With LDA, we obtain for TiGeO4 [I-4m2] (superlattice period 1 + 1) a theoretical band-gap energy of 2.48 eV.
Calculations on HfZrTiSnO8 [P2] (1 + 1 superlattice) with PBEsol yield a ρ_calc of 5.857 g/cm³, an average nearest-neighbor distance ⟨d_NN⟩ of 2.000 Å, a unit cell dimension a of 5.540 Å, a length of lattice vector b of 5.546 Å, a c-axis lattice parameter of 5.887 Å and a conventional-cell β of 117.8 deg.
With PBEsol+D4, we obtain for a free-standing 2D crystal of ordered In0.5Ga0.5Te (bilayer, one layer rotated by 180°, Te directly above Te) an adhesion energy between the two layers of 0.210 J m-2.
With LDA, we obtain for a free-standing 2D crystal of CoCl2 (cobalt chloride) (parallel-stacked bilayer, Cl on top of Co) a theoretical band-gap energy of 0.00 eV.
Calculations on a free-standing 2D crystal of ZrSSe with PBE+D3(BJ) yield a theoretical band-gap energy of 0.61 eV.
With r2SCAN, we obtain for WTiO4 [Cmmm] an average DOS within approximately ±0.4 eV of the Fermi level of 0.553 states/eV per atom.
Calculations on ordered CdS0.5Se0.5 [P6_3mc] with PET-OMat-S (machine-learned potential) yield a volume per atom of 28.0 A^3/atom.
With PBE, we obtain for a free-standing 2D crystal of ordered In0.5Ga0.5S (bilayer, 0° twist, S atop S) a theoretical band-gap energy of 1.54 eV.
With PBE, we obtain for CdMgZn2Se2S2 [P-42m] (2 + 2 superlattice) a volume per atom of 24.0 A^3/atom.
Calculations on ordered MoTe0.5S0.5Se [R3m] (superlattice period 1 + 1) with PBE+D3(BJ) yield a formation energy from the elements of -0.62 eV atom⁻¹.
Calculations on MnCoPtNi [Pmmm] with PBE yield a formation energy from the elements of -0.15 eV atom⁻¹.
Calculations on AgIn [C2/m] with PET-OMat-S (machine-learned potential) yield a formation energy from the elements of -0.01 eV atom⁻¹.
Calculations on Hf2Zr2H7O [Cmm2] (superlattice period 1 + 1) with PBEsol (remark: doubtful) yield an average DOS within approximately ±0.4 eV of the Fermi level of 0.290 states/eV per atom.
With PET-OMat-S (machine-learned potential), we obtain for ordered AlSb0.5As0.5 [Pmc2_1] (superlattice period 1 + 1) a formation energy from the elements of -0.29 eV atom⁻¹.
With PET-MAD-S 1.6 (machine-learned potential), we obtain for ordered Ba0.5Sr0.5ZnNF [P4mm] (superlattice period 1 + 1) a modulus of rigidity (Hill average) of 26.14 GPa, a Hill-averaged Young's modulus of 70.75 GPa, a highest phonon frequency at q = 0 for the cell used in the calculation of 433.0 cm⁻¹, a Poisson's ratio (Voigt–Reuss–Hill average) of 0.354, a longitudinal sound velocity v_l (polycrystalline) of 4.470 km s⁻¹ and a polycrystalline transverse sound velocity of 2.127 km s⁻¹.
With PBE, we obtain for ordered CdTe0.25S0.25Se0.5 [P2/m] (superlattice period 2 + 2) a formation energy from the elements of -0.42 eV atom⁻¹.
With LDA, we obtain for a free-standing 2D crystal of GaSe (gallium selenide) (bilayer, 180° twist, Se above a hollow site) an EA of 4.31 eV.
With PBE, we obtain for FeNiB2 [Pmn2_1] a ρ_calc of 7.140 g/cm³, an average nearest-neighbor distance ⟨d_NN⟩ of 1.967 Å, a unit cell dimension a of 3.073 Å, a length of lattice vector b of 5.201 Å, a c-axis lattice parameter of 3.963 Å and an average nearest-neighbor distance around Ni (CN = 7) of 2.167 Å.
With RPBE, we obtain for a free-standing 2D crystal of Zn2PBr (remark: doubtful) an EA of 3.73 eV.
Calculations on ordered Cd0.5Hg0.5S [Pmn2_1] with Stillinger-Weber (force field) yield a volume per atom of 25.0 A^3/atom.
With SevenNet-l3i5+D3(BJ) (machine-learned potential), we obtain for TiSnS4 [P3m1] a formation energy from the elements of -0.94 eV atom⁻¹.
With PET-OMat-S (machine-learned potential), we obtain for LiAg [P-3m1] (superlattice period 3 + 3) a volume per atom of 17.9 A^3/atom. In the lab, LiAg (Pm-3m) shows a volume of 15.90 Å³/atom (diffraction).
Calculations on Ir2Cu3Ni3 [P2/m] (superlattice period 3 + 3) with PBE yield a magnetic moment per atom of 0.24 μB/atom.
With LDA, we obtain for Cu2CoSn [Cmcm] a theoretical band-gap energy of 0.00 eV.
With AM05, we obtain for AgCuPdSn [Pmn2_1] a formation energy from the elements of -0.17 eV atom⁻¹.
Calculations on Fe2CoNi2 [Cm] with PBE yield a theoretical band-gap energy of 0.00 eV.
With PET-OMat-S (machine-learned potential), we obtain for CaAlIn [P-4m2] (superlattice period 2 + 2) a formation energy from the elements of -0.34 eV atom⁻¹.
Calculations on Cu2ZnSnSe2S2 [C2] (superlattice period 1 + 1) with PET-MAD-S 1.6 (machine-learned potential) yield a B_0 of 66 GPa.
With HSEsol, we obtain for a free-standing 2D crystal of SnO2 (tin dioxide) (bilayer, parallel stacking, O above subsurface O) a VBM depth below vacuum of 9.64 eV.
Calculations on L12 Ni3Ge [Pm-3m] with PBE yield a ρ_calc of 9.011 g/cm³, an average nearest-neighbor distance ⟨d_NN⟩ of 2.530 Å, a unit cell dimension a of 3.579 Å and an average nearest-neighbor distance around Ge (CN = 12) of 2.530 Å. Experiment gives it a = 3.567 Å (Cu3Au type).
With MACE-MPA-0+D3(BJ) (machine-learned potential), we obtain for a free-standing 2D crystal of WSeTe (bilayer, 180° twist, Se above a hollow site) an adhesion energy between the two layers of 0.602 J m-2.
Calculations on a sheet of InS (two layers, turned 180°, S over In) with HSE06 yield a theoretical E_g^dir of 2.339 eV.